We ran r2SCAN on monoclinic CdSiO3 and found that its theoretical minimum direct band gap is 3.37 eV. Experiment gives CdSiO3 (P21/c) a band gap of 5.1 eV (powder, 10 K, synchrotron UV-VUV luminescence excitation edge). We ran r²SCAN+rVV10 on K3SbSeS3 [R3c, #161] and found that its EFG Vzz (K) is -2.19 ×10²¹ V/m², its asymmetry parameter of the electric field gradient at K is 0.37, its magnitude of CQ(K) is 3.19 MHz, its highest NQR transition frequency for K is 1.63 MHz, its EFG Vzz (Sb) is -0.63 ×10²¹ V/m² and its asymmetry parameter of the electric field gradient at Sb is 0.00.